{"compound": "wurtzite ZnTe", "method": "DFT-r2SCAN", "volume [Å³/atom]": 28.6, "experimental value": "volume 27.59 Å³/atom (diffraction)"}
{"compound": "Mg4SnZnO6", "space_group": "P-3m1", "method": "DFT-HSE06", "calculated smallest direct gap [eV]": 1.458, "median energy of the optical transitions [eV]": 4.924}
{"compound": "cubic Ni₂SiO₄", "space_group": "Fd-3m", "system": "+1.6% equibiaxial strain in (110), other strain components zero", "method": "SevenNet-0 (machine-learned potential)", "lowest optical phonon at the zone centre (negative if imaginary) [cm⁻¹]": 116.2}
{"compound": "CaMo2O5", "space_group": "P21/m", "method": "DFT-r2SCAN", "lattice constant a [Å]": 5.247, "lattice constant b [Å]": 3.336, "lattice constant c [Å]": 11.82, "density [g/cm³]": 5.005, "mean distance to the nearest neighbour [Å]": 1.941, "β of the conventional cell [°]": 90.01}